Task: estimate the PET-OMat-S (machine-learned potential) result for Ni3AgIn5 (space group I-4m2).
Answer: Voigt–Reuss–Hill shear modulus 27.78 GPa, Hill-averaged Young's modulus 74.35 GPa, C11 115.7 GPa, C12 58.95 GPa, C13 54.67 GPa and C33 120.4 GPa

In experiments on CuFSSr (P4/nmm), the band gap is 3.1 eV.
Task: estimate the M08-SO result for CuFSSr (space group P4/nmm, tetragonal).
Answer: calculated bandgap energy 5.4 eV